DFT-HSE06 predicts that Cl6HgNa2Pb (R3) (under uniaxial strain of -0.75% in the [1-100] direction) has a calculated smallest direct gap of 3.763 eV.
DFT-HSE06 predicts that GaN3Sc2 (Immm) ((001) plane strained biaxially by +1.2%) has a calculated smallest direct gap of 2.949 eV.
DFT-HSE06 predicts that silver aluminum diselenide (AgAlSe2) (P-4m2) has a calculated smallest direct gap of 1.841 eV. When AgAlSe2 (I-42d) is measured, the band gap is 2.55 eV.
DD-PBE0 gives HKRb2Te (P4/mmm) (under uniaxial strain of +2% in the [100] direction) a calculated smallest direct gap of 4.242 eV.
QSGW gives CaF6Sn (P312) (external pressure of 8 GPa) a calculated smallest direct gap of 11.96 eV.
DD-r²SCANH predicts that HSY (P-6m2) ((11-20) plane strained biaxially by +0.8%) has a calculated smallest direct gap of 3.304 eV.
DFT-PBEsol predicts that Cl2Cs2I2Mg (I4/mmm) (under uniaxial strain of -2.25% in the [100] direction) has a calculated smallest direct gap of 3.383 eV.
DFT-PBEsol predicts that InGa2PAs2 (P3m1) (remark: doubtful: the gap is so narrow that the bands may be crossed or inverted) has a calculated smallest direct gap of 0.032 eV.
DFT-r2SCAN gives AgLiO4Sr2 (P4/mmm) (under uniaxial strain of +3% in the [001] direction) a calculated smallest direct gap of 1.121 eV.
evGW@r²SCAN predicts that Al3GaO4 (P1) (under uniaxial strain of +1.2% in the [001] direction) has a calculated smallest direct gap of 5.194 eV.
DFT-HSE06 predicts that BaBi2S4 (R-3m) (using the SrBi2S4 cell parameters) has a calculated smallest direct gap of 1.568 eV.
HSE06+D3(BJ) gives rhombohedral indium zinc sulfide a calculated smallest direct gap of 1.181 eV. Measurements on ZnIn2S4 (R3m) find a band gap of 2.86 eV (300 K, direct, allowed, optical).
WC predicts that KLiHgTe2 (I-4m2) has a calculated smallest direct gap of 0.468 eV.
WC predicts that InKS2 (I-4m2) has a calculated smallest direct gap of 1.581 eV.
B3LYP predicts that AsCaClHg (R-3m) has a calculated smallest direct gap of 0.860 eV.
DFT-HSE06 predicts that indium(III) phosphate (InPO4) (I-4) (using the GaPO4 cell parameters) has a calculated smallest direct gap of 5.960 eV.